First-principles data

formula & space group & case & theory & remark & result & lab value \\
\hline
Hf3TaFe8 & P3m1 & - & DFT (PBEsol) & - & net magnetic moment 0.96 μB per atom & - \\
WMoS2Se2 & P3m1 & +4.5% (0001) biaxial strain & GW (G0W0 from LDA) & doubtful & calculated band gap 0.69 eV & WMoS2Se2 (alloy, P63/mmc): optical gap = 1.74 eV (nanostructure, UV-Vis absorbance) \\